Calculated properties

| formula | space group | system | theory | remark | result | measured |
|---|---|---|---|---|---|---|
| Sb$_{2}$SeTe$_{2}$ | - | atomically thin sheet, in-plane strain: +3%, biaxial | PBEsol | doubtful | electron affinity (EA) 5.11 eV | - |
| tausonite (strontium titanium trioxide) | - | (001) plane strained biaxially by -1.6% | GW (G0W0@PBE) | - | calculated band gap E$_{g}$ 3.21 eV | unstrained SrTiO3 (cubic perovskite, Pm-3m): band gap = 3.2 eV |
| As$_{3}$Nb$_{2}$P$_{5}$W$_{2}$ | Cm, no. 8 | -1% uniaxial deformation along [010] | r2SCAN | - | volume 16.1 Å³/atom | - |
| α-NiS | P63/mmc | +2.4% shear strain between [11-20] and [1-100] | BLYP | - | D(E) averaged from about 0.2 eV below to about 0.2 eV above E$_{F}$ 0.716 states/eV per atom; mean carrier speed at the Fermi energy 3.048 10⁵ m/s; strain energy 0.213 meV per atom; shear stress τ 0.214 GPa | - |
| 3R-MoSSe | R3m | - | GFN1-xTB (tight binding) | doubtful: it relaxed to a cell whose proportions differ from the given one's by over 8% | volume 18.8 Å³/atom | - |
| ordered TiS$_{1.5}$Se$_{0.5}$ | P3m1, no. 156 | keeping the Zr$_{2}$S$_{3}$Se lattice | LAK | - | calculated min. direct gap 0.375 eV | - |
| HfGeSi2O8 | Pm | +3% biaxial strain in the (010) plane | optB86b-vdW | - | reciprocal of the direction-averaged inverse hole effective mass 1.806 m_0 | - |
| Ge2Bi2STe4 | R3m | - | r2SCAN+rVV10 | - | reciprocal of the direction-averaged inverse hole effective mass 0.564 m_0 | - |
| BaO$_{6}$SnSrTi | Pmmm, no. 47 | +0.5% uniaxial deformation along [001] | rigid-ion Morse (force field) | - | volume 13.1 Å³/atom | - |
| Pb2HfTiO6 | P4mm | - | PBEsol | - | volume 13.3 Å³/atom | - |
| AsBO$_{3}$Sr$_{3}$ | P6$_{3}$/mmc, no. 194 | - | MACE-MPA-0 (machine-learned potential) | - | C$_{44}$ 32.71 GPa | - |
| NbS$_{5}$Ta | Pm, no. 6 | - | PBEsol | - | volume 24.0 Å³/atom | - |
| ordered Ge$_{0.5}$Si$_{4.5}$C$_{2}$ | Cm, no. 8 | - | PBEsol | - | calculated band gap E$_{g}$ 0.00 eV | - |
| O$_{6}$Sr$_{2}$TiZr | P4/mmm, no. 123 | - | MACE-MPA-0 (machine-learned potential) | without LO-TO splitting | highest optical phonon frequency at Γ 783 cm⁻¹ | - |
| AsLi2NPb | P4/mmm | biaxially strained by +1% in the (001) plane | optB88-vdW | - | min. optical phonon freq. at Γ (imag. as negative) -40.19 cm⁻¹ | - |
| BaCaFeH6 | F-43m | - | HSE06 | - | calculated band gap E$_{g}$ 3.17 eV | - |
| CsHgSbSe$_{3}$ | Cmc2$_{1}$, no. 36 | (100) plane strained biaxially by +2% | PET-OMat-S (machine-learned potential) | - | volume 35.3 Å³/atom | - |
| PtS$_{4}$V | P2/m, no. 10 | external pressure of 0.5 GPa | LDA | - | net magnetic moment μ 0.18 μB/atom | - |
| potassium lutetium sulfide | R$\bar{3}$m, no. 166 | - | LDA | - | volume 22.9 Å³/atom | volume = 24.61 Å³/atom (301 K, diffraction) |
| ordered Mg$_{0.5}$Zn$_{0.5}$Se | Fd$\bar{3}$m, no. 227 | - | PET-OMat-S (machine-learned potential) | - | formation enthalpy -0.80 eV per atom | - |
| Mg$_{3}$Mn$_{4}$O$_{7}$ | Immm, no. 71 | (100) plane strained biaxially by -2.4% | PBEsol | - | D(E) averaged from about 0.4 eV below to about 0.4 eV above E$_{F}$ 0.299 states/eV per atom; spin polarisation of the electronic states near the Fermi level 9.48 %; maximum spin magnetic moment on a single atom 4.116 μB; strain energy 10.95 meV per atom; direction-averaged in-plane stress σ$_{ip}$ (positive for tension) -6.923 GPa | - |
| beta-NaS | P63/mmc | +3% biaxial strain in the (0001) plane | PBE+D3(BJ) | doubtful | reciprocal of the direction-averaged inverse hole effective mass 0.977 m_0 | - |
| Ru$_{5}$TiW$_{4}$ | P4/mmm, no. 123 | - | PBEsol | - | volume 14.5 Å³/atom | - |
| SiZr2TiO8 | Pmm2 | - | LDA | doubtful | electron effective mass m* 1.87 m_0 | - |